Task: estimate the r2SCAN+U result for Cs2InHfV3O12 [#198].
Answer: K0 63 GPa

Task: estimate the r2SCAN+rVV10 result for Sc2MgAl5 [#123].
Answer: ρ_calc 2.92 g/cm^3, E_compound − E_competing phases 22 meV/atom, cohesive energy Ec 4.04 eV atom⁻¹ and total DOS at the Fermi energy 0.34 per eV per atom

Task: estimate the r2SCAN+rVV10 result for Ga2O2NCl5 [#2].
Answer: K0 10 GPa

Task: estimate the r2SCANh result for Ti2PoO6 [#2].
Answer: magnetic moment per atom 0.00 μB/atom

Task: estimate the GGA-PBEsol result for Mg5Al14Si5P24 [P1].
Answer: ρ_calc 2.32 g/cm^3 and E_compound − E_competing phases 10 meV/atom

Task: estimate the Boltzmann equation in r2SCAN result for CsInO2 [Pbca] (temperature: 300).
Answer: average frequency-normalised phonon broadening at room temperature at the r2SCAN level 16.6 %

Task: estimate the r²SCAN result for monoclinic Ga2S3.
Answer: K0 38 GPa
As measured, it has a bulk modulus of 49 GPa (powder, high-pressure X-ray diffraction data of Lai et al.).

Task: estimate the HSE result for KYHf3CN4 [#166].
Answer: computed Eg 0.90 eV

Task: estimate the r2SCAN+rVV10 result for In4Se [#87].
Answer: middle principal plasma frequency normalised by the highest 0.83, solar absorptivity of a planar surface 28 %, daylight transmittance at a film thickness of 200 nm 0.00 %, plasmonic quality factor −ε1/ε2 at 555 nm 0.58, reflectivity R(λ = 555 nm) 70 % and polarization-dependent reflectance difference (555 nm) 5 points

Task: estimate the r2SCAN with the gap of HSE06, with independent particles result for ZnGe2Cl6 [#162].
Answer: 193 nm k value of the film 1.18 and film refractive index at 193 nm 2.27

Task: estimate the r²SCAN result for AgCuSb2Se4 [P21/m].
Answer: atomic volume 25.6 Å^3/atom

Task: estimate the r²SCAN result for Na2LiTaNb2O6 [#63].
Answer: shear modulus 112 GPa and Young's modulus E 274 GPa

Task: estimate the r2SCAN+rVV10 result for SnBi2Sb2 [#164] (no spin).
Answer: atomic volume 32.1 Å^3/atom

Q: What does Ziman's formula (on r2SCAN's electron-phonon coupling, with PBEsol's spin-orbit correction) give for HfBeB [#187] (spin-orbit: if heavy)?
A: The phonon-limited TCR at room temperature is 0.462 % per K.

Q: What does HSE give for Ca2BC3O5N3 [#146]?
A: The ΔEf is -1.65 eV atom⁻¹.

Q: What does HSE give for CaAl2SiS6 [#64]?
A: The computed Eg is 4.23 eV.

Task: estimate the r²SCAN result for Ca3LaBiTe3 [#123].
Answer: K0 43 GPa

Q: What does r²SCAN give for V6IrSi [#115]?
A: The K0 is 230 GPa.

Task: estimate the r2SCAN+U result for Ni7O8 [#12].
Answer: max. atomic moment 1.67 μB, magnetization 0.00 T and FM stabilisation energy against the most favourable competing order -79 meV per magnetic atom

Task: estimate the AMSET, without screening, in r2SCAN with spin-orbit coupling result for RaPo [#225] (temperature: 600, carriers: electrons, doping: 19).
Answer: AMSET electron drift mobility at T = 600 K 15 cm² V⁻¹ s⁻¹, AMSET-predicted Seebeck coefficient α at 600 K for 10¹⁹ cm⁻³ electron doping -391 μV K⁻¹ and (S²σ)_max (n-type, T = 600 K, AMSET) 10.8 μW/(cm K²)

Q: What does HSE06+D3 give for GeTe2Se2S6O18F6 [P-1]?
A: The computed lowest direct bandgap is 2.11 eV, the ρ_calc is 3.08 g/cm^3 and the E_compound − E_competing phases is 25 meV/atom.

Task: estimate the r2SCAN+rVV10 result for Y4Ta19Bi4Sb6O4 [#1].
Answer: magnetic moment per atom 0.00 μB/atom

Task: estimate the r²SCAN result for NaSmCoTaO6 [#31].
Answer: atomic volume 11.1 Å^3/atom

Q: What does r2SCAN+rVV10 give for Sr7Ge5N4(0 0 1) surface [#11]?
A: The E_surf is 0.95 J/m^2.

Task: estimate the r²SCAN result for YMg2SbO6 [#12].
Answer: magnetic moment per atom 0.00 μB/atom

Task: estimate the r²SCAN result for SrZn2Al2Ge2 [#164].
Answer: magnetic moment per atom 0.00 μB/atom

Q: What does r2SCAN+U give for GaCrF6 [#74]?
A: The ΔEf is -2.96 eV atom⁻¹.

Task: estimate the r²SCAN result for HBO2(1 1 0) surface [#1].
Answer: E_surf 0.36 J/m^2

Task: estimate the AMSET without the carriers' screening of phonons (r2SCAN's bands fitted to HSE06's, with spin-orbit coupling) result for AgAuSiSe3 [Cc].
Answer: maximum n-type power factor along the best axis at 600 K (AMSET) 7.5 μW/(cm K²), electrical conductivity σ calculated with AMSET for 10¹⁹ cm⁻³ electron doping at 600 K 46 S/cm and electron drift mobility μ computed using AMSET at a carrier density of 10¹⁹ cm⁻³ and 600 K 29 cm² V⁻¹ s⁻¹

Q: What does r2SCAN+rVV10 give for MgGa2SiAs4 [#121]?
A: The K0 is 71 GPa.

Task: estimate the r2SCAN+rVV10 result for Al2GeSe [#115].
Answer: magnetic moment per atom 0.00 μB/atom

Q: What does Boltzmann equation in the hybrid HSE06 give for KCuO2 [#47] (temperature: 300)?
A: The orientationally averaged κph at room temperature from the BTE with HSE06 force constants is 10.95 W/m-K, the LTC in the most thermally resistive direction at room temperature from the phonon Boltzmann equation at the HSE06 level is 2.44 W/m-K, the anisotropy factor κ_lat(max)/κ_lat(min) at room temperature from the BTE with the HSE06 hybrid functional is 11.39, the phonon ⟨Γ/ω⟩ at room temperature (HSE06, BTE) is 4.01 % and the relative coherence contribution to the lattice thermal conductivity at room temperature (BTE, HSE06) is 2.55 %.